Computed values

B1 MgO was studied in GGA-PBE, where its harmonic mean of the directional hole effective masses equals 0.855 mₑ.

rock-salt HfC (Fm-3m) (-1% biaxial strain in the (110) plane) was studied in MS2, where its D(E) averaged from about 0.2 eV below to about 0.2 eV above E_F equals 0.133 states/eV per atom.

orthorhombic B3N4Sc (Pmm2, #25) (constrained to the AlB3N4 lattice) was studied in LDA, where its D(E) averaged from about 0.2 eV below to about 0.2 eV above E_F equals 0.170 states/eV per atom.

monoclinic CuZn3O4 (copper zinc oxide) (Pm, #6) was studied in MACE-MPA-0 (machine-learned potential), where its ΔE_f equals -1.28 eV atom⁻¹.

hcp Re was studied in WC, where its D(E) averaged from about 0.2 eV below to about 0.2 eV above E_F equals 0.859 states/eV per atom and its average v_F equals 5.479 10⁵ m/s.

Within GGA-PBE, zincblende AsGa (F-43m, #216) (biaxially strained by -0.75% in the (001) plane) is found to have a crystallographic density D_x of 5.106 g/cc, a mean NN distance of 2.481 angstrom, a minimum first-shell distance around As of 2.481 angstrom, a largest As–ligand distance in the first coordination shell of 2.481 angstrom and a perpendicular strain ε_⊥ along the (001) normal of 0.628 %. In the lab, unstrained AsGa (F-43m) shows a density of 5.32 g/cm³ (semi-insulating).

Within LDA, tetragonal MgCd2Te3 (magnesium cadmium telluride) (I-4m2, #119) is found to have a theoretical lowest direct bandgap of 1.171 eV.

Within LDA, orthorhombic intermetallic Fe2Co3MnNi2 (Pmmm, #47) is found to have a D(E) averaged from about 0.2 eV below to about 0.2 eV above E_F of 1.325 states/eV per atom, a spin polarization ratio near the Fermi energy of 2.63 % and a maximum atom-resolved spin moment of 2.498 Bohr magnetons.

MnB2VO6 (R-3) was studied in MACE-MPA-0 (machine-learned potential), where its lowest ω_opt(Γ) (< 0 if imaginary) equals 163.3 cm-1.

Within GGA-PBE, O3-NaO2Rh (biaxially strained by +3% in the (0001) plane) is found to have a theoretical lowest direct bandgap of 1.460 eV. Measurements on unstrained NaO2Rh (R-3m) find a band gap of 1.8 eV (298 K, UV-vis diffuse reflectance).

InWAs3 (R-3c) was studied in TPSS (remark: doubtful: it includes the strain energy of another functional's geometry), where its ΔE_f equals 0.23 eV atom⁻¹.

hexagonal CdTe (under 1.5 GPa pressure) was studied in GGA-PBEsol, where its lowest ω_opt(Γ) (< 0 if imaginary) equals 24.06 cm-1.

Within LDA, orthorhombic CoVSe4 (cobalt vanadium selenide) (Cmmm, #65) (under 5 GPa pressure) is found to have a lattice constant a of 7.741 angstrom, a unit cell dimension b of 7.904 angstrom, a unit-cell parameter c of 3.415 angstrom, a crystallographic density D_x of 6.766 g/cc and a mean NN distance of 2.299 angstrom.

Within RPBE, monoclinic Pt3NiSi4 (platinum nickel silicide) (Pm, #6) is found to have a D(E) averaged from about 0.2 eV below to about 0.2 eV above E_F of 0.279 states/eV per atom.

orthorhombic intermetallic Mn2FePtNi12 (Pmmm, #47) (biaxially strained by -1% in the (010) plane) was studied in GGA-PBEsol, where its magnetic moment equals 1.02 μB per atom.

Within GGA-PBEsol, orthorhombic Ta2NbC3 (tantalum niobium carbide) (Immm, #71) (ε_[100] = -1.2%, uniaxial) is found to have a D(E) averaged from about 0.2 eV below to about 0.2 eV above E_F of 0.311 states/eV per atom, a strain energy of 2.584 meV per atom and a uniaxial stress σ (positive in tension) of -6.269 GPa.